We ran r²SCAN on CoNiO2Te2 (P4mm) ((001) biaxial strain, ε∥ = +2.4%, ε⊥ = 0) and found that its magnetic moment is 0.55 μB/atom.
We ran GGA-PBEsol on Ca5MgSe6 (Cm) and found that its electron effective mass is 0.29 m_e.
We ran r2SCAN+D3(BJ) on AlCa3 (P-6m2) and found that its density of states within about 0.2 eV of the Fermi level is 1.044 states/eV per atom and its mean Fermi velocity is 3.163 10⁵ m/s.
We ran GGA-PBEsol on Ba3O8Ta2 (R-3m) and found that its electron effective mass is 0.42 m_e.
When HfCuSi2 (P4/nmm) (-2.4% biaxial strain in the (001) plane) is calculated with GGA-PBEsol, the computed band gap is 0.00 eV.
We ran LDA on ScAgPb (F-43m) (remark: without LO-TO splitting) and found that its highest zone-center phonon is 194 cm-1.
When CdIn2N4Si (I-42m) is calculated with PET-OMat-S (machine-learned potential), the lowest optical phonon at the zone centre (negative if imaginary) is 115.0 cm⁻¹.
When InAl2P2Sb (Cm) is calculated with r2SCAN+D3(BJ) (remark: doubtful: it includes the strain energy of another functional's geometry), the formation energy is -0.45 eV/atom.
We ran PET-OMat-S (machine-learned potential) on ordered Ti0.2Zr0.8 (R-3m) and found that its lowest optical phonon at the zone centre (negative if imaginary) is -96.97 cm⁻¹.
When F2Fe2OPb2S2 (I4/mmm) (under an applied pressure of 6 GPa) is calculated with r²SCAN, the lattice constant c is 17.94 Å, the density is 7.680 g/cm³ and the mean distance to the nearest neighbour is 2.329 Å.
In the lab, ScF3 (Pm-3m) shows a volume of 16.15 Å³/atom (300 K, diffraction). When ScF3 (scandium(III) fluoride) (P-3m1) is calculated with PET-MAD-S 1.6 (machine-learned potential), the volume is 12.0 Å³/atom.
We ran GGA-PBEsol on AgAuCuNbTe4 (P222) and found that its transverse speed of sound in a polycrystal is 1.551 km/s and its elastic Debye temperature is 168.1 K.